Calculations on Se in C2 with PET-MAD-S 1.6 (machine-learned potential) yield a V/N of 31.2 Å³/atom. As measured, Se (P21/c) has a volume of 28.47 Å³/atom (173 K, diffraction).
Calculations on a substitutional Fe impurity at the In site in ScInN2 in R-3m (1 in 8) with PBE yield a net magnetic moment of the simulation cell (spin only) of 5 μB and a highest spin magnetic moment among all atomic sites of 3.575 μB.
With LDA, we obtain for a substitutional Sb impurity at the Ta site in TaMoS4 in P-6m2 (8.33% Sb) an electronic DOS in a window of about ±0.4 eV centered on the Fermi energy of 0.253 states/eV per atom.
Calculations on δ2-MoN with PBEsol yield a cell length a of 2.894 Å, a length of lattice vector c of 5.427 Å, a crystallographic density Dx of 9.274 g/cc, a mean distance to the closest neighbouring atom of 2.153 Å and a minimum nearest-neighbour distance of 2.153 Å. Experiment gives MoN (hexagonal) a density of 9.2 g/cm³ (298 K).